Simulation summary

Formula	Symmetry	System	Method	Remark	Result	expt.
CClN	#59	with the lattice vectors of CBrN	rev-vdW-DF2	doubtful	direction-averaged hole mass mh (harmonic mean) 4.345 m0	-
NbCoCu4	#216	+3% equibiaxial strain in (001)	HSE06 hybrid DFT	-	atomic volume 13 Å^3/atom	-
GaAl5As6	#25	+1.2% equibiaxial strain in (001)	GFN1-xTB (tight binding)	-	atomic volume 22 Å^3/atom	-
Tl2CdGeO4	I-4	-	HSE06 hybrid DFT	doubtful: it relaxed to a cell whose proportions differ from the given one's by over 8%	formation energy from the elements -1.2 eV per atom	-
ordered GaP0.875Sb0.125	#121	+0.8% equibiaxial strain in (001)	r2SCAN meta-GGA	-	effective mass of electrons 0.35 m0	-
CrMnPt6	P4/mmm	-	PET-OMat-S (machine-learned potential)	-	atomic volume 15 Å^3/atom	-
Ta3CrAl2C2	P3m1	+2% biaxial strain in the (0001) plane	HISS	-	DOS near EF (about ±0.2 eV) 0.226 states/eV per atom; elastic strain energy 8.585 meV atom⁻¹; average of the two in-plane principal stresses (tension taken as positive) 4.514 GPa	-
α-silver gallate	#166	uniaxial strain ∥ [0001]: +0.8%	r2SCAN meta-GGA	doubtful	direction-averaged hole mass mh (harmonic mean) 0.715 m0	-
willemite-type zinc orthogermanate	-	uniaxial strain ∥ [0001]: -3%	DFT (PBEsol)	-	atomic volume 13 Å^3/atom	unstrained Zn2GeO4 (R-3): volume 13.41 Å³/atom (diffraction)
Ti3Sn	Cmcm	-4.5% biaxial strain in the (001) plane, other dimensions held	DFT-LDA	-	DOS near EF (about ±0.2 eV) 0.899 states/eV per atom	-
O	Cmme	-	HSE06+D3(BJ)	doubtful: it relaxed to a cell whose proportions differ from the given one's by over 8%	energy per atom referenced to the C2/m structure 402.9 meV atom⁻¹	-
Ca3V2O6	R-3c	-	PBEsol+DMFT	-	max. long-lived d moment (PM state) 1.946 μB; largest instantaneous d-electron local moment 2.209 μB	-
RuInO4	#14	+3% equibiaxial strain in (001)	mBEEF	-	spin polarisation of the electronic states near the Fermi level 48.98 %; highest spin magnetic moment among all atomic sites 1.970 μB	-
Mn2Rh3Ge	P-3m1	-	rVV10	-	lowest zone-centre optic mode frequency (negative when imaginary) 138.8 1/cm	-
MnPtNiIn	F-43m	at 4 GPa	r2SCAN meta-GGA	-	DOS near EF (about ±0.2 eV) 0.567 states/eV per atom; average electron speed at the Fermi level 5.693 10⁵ m/s; spin polarisation of the electronic states near the Fermi level -40.21 %; highest spin magnetic moment among all atomic sites 3.949 μB	-
Ir5Ga3	#65	-	optB88-vdW	-	DOS near EF (about ±0.2 eV) 0.718 states/eV per atom	-
Ir6NiRu	#65	+1.2% equibiaxial strain in (001)	r2SCAN meta-GGA	-	atomic volume 14 Å^3/atom	-
La4Au3Ag	#25	-	HSE06 hybrid DFT	-	DOS near EF (about ±0.2 eV) 0.567 states/eV per atom	-
Cd3Be2STe4	Cm	-	HSE06 hybrid DFT	-	a-axis length 14.08 Å; cell length b 4.237 Å; unit-cell parameter c 10.47 Å; density ρ 5.418 g/cc; mean nearest-neighbour (NN) spacing 2.477 Å; angle β between the conventional lattice vectors a and c 118.2 deg	-
ScZr5Co6	Immm	spins ferromagnetic	r2SCAN meta-GGA	-	magnetic moment per atom 0.4 μB per atom	-
NpPt2Ge2	I4/mmm	-	MGGAC	not the ground state	DOS near EF (about ±0.2 eV) 0.650 states/eV per atom; spin polarisation of the electronic states near the Fermi level -3.69 %; highest spin magnetic moment among all atomic sites 3.906 μB	-
Cu4Cd3PbBi4	#215	-	PET-OMAD-S (machine-learned potential)	-	atomic volume 23 Å^3/atom	-
Sc2IrNi2Pt	P-1	-	HSE06 hybrid DFT	doubtful: it includes the strain energy of another functional's geometry	energy relative to the ordered C2/m structure 0.692 meV atom⁻¹	-
Sr4HgPb2	R-3m	-	DFT (PBEsol)	-	GH 19.12 GPa; Young's modulus (Voigt–Reuss–Hill average) 46.81 GPa; elastic tensor component C11 54.66 GPa; elastic tensor component C12 15.96 GPa; elastic tensor component C13 15.14 GPa; elastic tensor component C33 52.92 GPa	-